First-principles data

1. spinel HgIn2S4, neutral antisite sulfur on the mercury sublattice (SHg), 28 atoms/cell: M05-2X calculated maximum gap around the Fermi energy 3.280 eV, calculated energy separation between the highest filled and lowest empty states 3.280 eV; vs observed: undoped HgIn2S4 (spinel, Fd-3m): band gap = 2.0 eV (300 K, direct, optical)
2. CaPtF6 (R-3), Mg substituting for Ca, 1 in 4: r2SCAN+D3(BJ)-ATM calculated maximum gap around the Fermi energy 2.806 eV, calculated energy separation between the highest filled and lowest empty states 2.806 eV
3. tetragonal Cd3HgTe4 (I-42m, #121): GGA-PBEsol calculated maximum gap around the Fermi energy 0.263 eV, calculated energy separation between the highest filled and lowest empty states 0.263 eV; vs observed: Cd0.75Hg0.25Te (alloy, F-43m): optical gap = 1.03 eV (film, electrodeposited, annealed at 300 C, optical absorption)
4. Hf3TiS4Se4 (P-3m1), neutral O interstitial, 36-atom cell: M06-2X calculated maximum gap around the Fermi energy 2.867 eV, calculated energy separation between the highest filled and lowest empty states 2.867 eV
5. TiSi2C3 (Cm), neutral C interstitial, 48-atom cell: DD-r2SCANH calculated maximum gap around the Fermi energy 1.686 eV, calculated energy separation between the highest filled and lowest empty states 1.686 eV
6. orthorhombic O3SnSr (Pnma, #62): r2SCANh calculated maximum gap around the Fermi energy 3.440 eV, calculated energy separation between the highest filled and lowest empty states 3.440 eV; vs observed: band gap = 3.9 eV (powder, 295 K, UV-Vis-NIR reflectance)
7. trigonal Be2SSe5Zn4 (P3m1, #156), neutral antisite beryllium on the zinc sublattice (BeZn) (site 1 of 4), 48 atoms/cell: HSE06 calculated maximum gap around the Fermi energy 2.945 eV, calculated energy separation between the highest filled and lowest empty states 2.945 eV
8. tetragonal Mg2NaP2Rb (P4mm, #99), barium dopant on a rubidium site (BaRb), substitution level 1/8: LDA calculated maximum gap around the Fermi energy 1.055 eV, calculated energy separation between the highest filled and lowest empty states 0.000 eV
9. BiInO3 (R3c), Ti substituting for Bi, 1 in 8: HSE06 (remark: doubtful) calculated maximum gap around the Fermi energy 2.507 eV
10. monoclinic Ge2Ir2TaV (Pm, #6): DD-RSH-CAM calculated maximum gap around the Fermi energy 1.152 eV, calculated energy separation between the highest filled and lowest empty states 1.152 eV
11. orthorhombic Hf2O6PbSr (Amm2, #38), selenium dopant on an oxygen site (SeO) (site 4 of 4), substitution level 1/18: HSE06 calculated maximum gap around the Fermi energy 4.044 eV, calculated energy separation between the highest filled and lowest empty states 4.044 eV
12. orthorhombic CdN2Si (Pna21, #33), oxygen dopant on a nitrogen site (ON) (site 2 of 2), substitution level 1/16: vdW-DF2 calculated maximum gap around the Fermi energy 1.428 eV, calculated energy separation between the highest filled and lowest empty states 0.000 eV